Rb2U2O7 (P21/c): calculated and measured properties

Volume. Calculations give 17.87 Å³/atom with r²SCAN. Measurements give 17.53 Å³/atom (diffraction).